HSEsol predicts that RbKNaSb in P-3m1 has a calculated least direct gap of 0.90 eV, a density of 2.92 g/cm³ and an energy above competing phases of 0 meV/atom.
r2SCAN meta-GGA predicts that CuCr2O4 in I41md has a density of 5.47 g/cm³, an energy above competing phases of 6 meV/atom and a cohesive energy of 5.13 eV/atom. Measurements on CuCr2O4 (phase not stated) find a density of 5.4 g/cm³ (tetragonal).
HSE06 hybrid DFT predicts that Al2SnSiSe6 in P1 has a calculated band gap of 3.0 eV.
r2SCAN meta-GGA predicts that CuNiGa4S8 in C2 has an energy of formation of -0.7 eV per atom.
r2SCAN meta-GGA predicts that CaVH4 in P4/mmm (spin polarization neglected) has a volume of 9 Å³ per atom.
r²SCANh predicts that Li3PS4 in I-42m has a calculated band gap of 4.0 eV.
DFT (PBE) gives CuBrCl5 in P-1 a volume of 37 Å³ per atom.
r2SCAN meta-GGA predicts that LaAg2 in Imma has a net moment of 0.0 μB per atom.
r²SCAN+U gives Ca4UO5 in I4/m an energy of formation of -3.0 eV per atom.
r2SCAN meta-GGA predicts that YIr5 in P6/mmm has a bulk modulus of 255 GPa.
r2SCAN meta-GGA gives Nd2PtIn in Fm-3m a volume of 26 Å³ per atom.
r2SCAN meta-GGA gives CaFeAs2 in P-1 a density of 5.07 g/cm³, an energy above competing phases of -26 meV/atom, a cohesive energy of 3.85 eV/atom and a states at Fermi level of 0.05 per eV per atom.
HSE06 hybrid DFT predicts that Zn7In11Sn7P25 in P1 has a calculated band gap of 1.5 eV.
rev-vdW-DF2 predicts that NaSbS2 in Pc has a density of 3.57 g/cm³ and an energy above competing phases of 23 meV/atom. Experiment gives NaSbS2 (β, NaCl type, high-temperature modification, Fm-3m) a density of 3.54 g/cm³ (directly measured, not X-ray density).
r2SCAN meta-GGA gives CsRhF6 in R-3 a volume of 17 Å³ per atom.
r2SCAN meta-GGA predicts that CsK2FeH6 in I4/mmm has an energy of formation of -0.2 eV per atom.
HSE06 hybrid DFT predicts that Li3TaO4 in P2/c has a calculated band gap of 6.1 eV. Measurements on Li3TaO4 (alloy, Fm-3m) find a band gap of 4.65 eV.
r²SCAN+rVV10 gives MgIn2Te2I2 in P3m1 a volume of 35 Å³ per atom.
r²SCAN+U+rVV10 gives β-TiBr3 a volume of 29 Å³ per atom. Measurements on TiBr3 (R-3) find a volume of 28.21 Å³/atom (diffraction).
r2SCAN meta-GGA gives LaIrSbO in P4/nmm an energy of formation of -1.9 eV per atom.
r2SCAN meta-GGA predicts that Gd6CoTe2 in P-62m has a shear modulus of 24.5 GPa and a Young's modulus of 64 GPa.
r²SCAN+U gives MgFe3O6 in R3 an energy of formation of -1.8 eV per atom.
HSE06 hybrid DFT gives KRa2Nb3O10 in P1 a net moment of 0.0 μB per atom.
PBE0 gives Lu4B2O9 in Cm a volume of 11 Å³ per atom.
r2SCAN meta-GGA predicts that TiOSe in R-3m has an energy of formation of -2.2 eV per atom.
r²SCAN+rVV10 predicts that AlTeI in P21/m has an energy of formation of -0.6 eV per atom.
HSE06 hybrid DFT gives SrAl2Se4 in Ama2 a calculated least direct gap of 4.01 eV.
r2SCAN meta-GGA predicts that NaAlTe2 in P-4m2 has an energy of formation of -0.8 eV per atom.
the RPA on formation and cohesion (on PBE's orbitals) predicts that rock-salt LaSe in Fm-3m has a formation energy by the RPA of -2.09 eV per atom. In experiments on it, the formation enthalpy is -398.5 kJ/mol, or -2.065 eV/atom (298.15 K, derived from measured atomisation enthalpy, Knudsen effusion mass spectrometry).
r²SCAN+rVV10 predicts that CsH in Pm-3m has a density of 2.95 g/cm³, an energy above competing phases of 356 meV/atom and a cohesive energy of 1.50 eV/atom. Measurements on CsH (Fm-3m) find a density of 3410 kg/m³ (298 K) and a cohesive energy of 82 kcal/mol (atomization energy per formula unit).
r²SCAN+rVV10 predicts that InGaTe2I2 in P3m1 has an energy of formation of -0.5 eV per atom.
r²SCAN+rVV10 gives TlAgS in P4/nmm a bulk modulus of 40 GPa.